Formula, Symmetry, System, Functional, Result, experiment
La2NpO6, Fddd, -, HSE06, calculated minimum direct energy gap 2.50 eV, -
wolframite-type ferrous tungstate, -, -, r²SCAN+U, net magnetization 0.00 μB/atom, -
monoclinic LiSrGaN2, #14, -, r2SCAN, atomic volume 13.1 Å³/atom, LiSrGaN2 (C2/m): volume = 13.00 Å³/atom (diffraction)
rhombohedral NdMo6As2Te6, #148, -, r2SCAN, shear modulus G 35 GPa; Young's modulus 89 GPa, -
orthorhombic Ta6SeS2, #59, -, r²SCAN+rVV10, formation enthalpy -0.64 eV/atom, -
tetragonal zinc monosulfide, #136, substitutional P impurity at the S site (P_S), "the study of a defect (r²SCAN+rVV10, against HSE06's band edges, with one trapped carrier's self-interaction removed)", defect formation enthalpy at mid-gap E_F under the growth conditions most favourable to the defect 0.69 eV, -
cubic Ba4Zr3TiO12, #229, -, r²SCAN+rVV10, net magnetization 0.00 μB/atom, -
tetragonal Li2ZnSe2, #115, -, r²SCAN+rVV10, formation enthalpy -1.13 eV/atom, -